Computed values

diamond cubic Si [Fd-3m] by PET-MAD-S 1.6 (machine-learned potential) -> volume 20.2 Å³ per atom [measured: volume = 20.02 Å³/atom (300 K, diffraction)]
D022 Al₃Ta, (100) slab, 3.9 Å thick film by GGA-PBE -> mean distance to the nearest neighbour 2.682 Å, distance between the film's outermost nuclei 1.902 Å, shortest distance between two atoms 2.653 Å
AlGa₂As₃ [Imm2, #44] by PBEsol+D3(BJ) -> calculated band gap 0.65 eV
MgZn3 [P63/mmc] by PW91 (remark: doubtful: it includes the strain energy of another functional's geometry) -> energy of mixing from Mg and Zn in the P63/mmc structure -71.86 meV/atom
ZnBe₃S₂Se₂ [R3m, #160], (112̄0) slab, 9.0 Å thick film by HSE06 -> calculated smallest direct gap 3.493 eV
fluorite-type Ga₂Au by SevenNet-l3i5 (machine-learned potential) -> shear modulus (Hill average) 4.04 GPa, Young's modulus (Hill average) 11.88 GPa, elastic constant C11 75.89 GPa, elastic constant C12 65.70 GPa, elastic constant C44 3.45 GPa, Poisson's ratio (Hill average) 0.471
HfSTe [P3m1, #156], 2D form, 1-layer by LDA -> density of states within about 0.2 eV of the Fermi level 0.245 states/eV per atom
NaCl-type BaSe, (001) slab, 13.3 Å thick film by PBE0@PBE -> ionization potential 5.23 eV [measured: BaSe (cubic, Fm-3m): ionisation energy = 4.7 eV (298 K, photoelectric threshold)]
vulcanite CuTe [Pmmn], Bi substituting for Te, 6.25% Bi by r2SCAN+D3(BJ) -> density of states within about 0.4 eV of the Fermi level 0.346 states/eV per atom
Ta₂ScYO₈ [P2, #3] by r²SCAN -> formation energy -3.54 eV per atom
CrTi₃N₄ [P4/mmm, #123] by r²SCAN -> volume 9.4 Å³ per atom
NiLaBP [P4/nmm, #129], (100) slab, 10.1 Å thick film by GGA-PBE (remark: doubtful: it includes the strain energy of another functional's geometry) -> surface energy 1.16 J/m²
WP, (100)-oriented film, about 8 Å thick, with bismuth in place of the outermost phosphorus by GGA-PBEsol -> density of states within about 0.2 eV of the Fermi level 0.531 states/eV per atom
Bi₂Ca [Cmcm, #63], (001) slab, 9.1 Å thick film by AM05 (remark: doubtful) -> density of states within about 0.2 eV of the Fermi level 0.481 states/eV per atom
Al₄Ba [I4/mmm, #139], (100) slab, 6.9 Å thick film by GGA-PBEsol -> work function 3.27 eV
WMoV₄O₁₆ [C2, #5] by LAK -> hole mass (harmonic mean over directions) 1.927 m_e, energy of mixing from V2WO8 and V2MoO8 in the Cmm2 structure 1.085 meV/atom
Al₂GaSb₃, (112̄0)-oriented film, slab thickness ca. 9 Å, Miller indices {110} in the underlying cubic lattice, Bi substitution at the outermost Sb positions by PBE+D3(BJ) -> ionization potential 4.11 eV
ordered Hf₀.₅Zr₀.₅O₂ [P4̄m2, #115] by r²SCAN -> lattice constant a 3.589 Å, lattice constant c 5.216 Å
D03 Fe₃Si, (110) slab, 5.9 Å thick film by GGA-PBEsol -> work function 4.92 eV
CrB-type MoB by GGA-PBEsol -> volume 10.2 Å³ per atom [measured: MoB (I41/amd): volume = 10.23 Å³/atom (diffraction)]
Heusler LiAg2In [Fm-3m], Mg substituting for Ag, 1 in 16 by GGA-PBE -> density of states within about 0.4 eV of the Fermi level 0.291 states/eV per atom
Hf₄CN₃ [Cmmm, #65], Zr_Hf (next to 2 C and 4 N), with 25% zirconium by LDA -> density of states within about 0.4 eV of the Fermi level 0.267 states/eV per atom
zinc-blende GaSb [F-43m], (110) surface, 10.8 Å film by LDA (remark: doubtful: it includes the strain energy of another functional's geometry) -> surface energy 0.65 J/m²
Ti5CN4 [C2/m], neutral Ti vacancy (next to 6 N), 30-atom cell, from the pure elements by PET-OMAD-S (machine-learned potential) -> formation energy 4.02 eV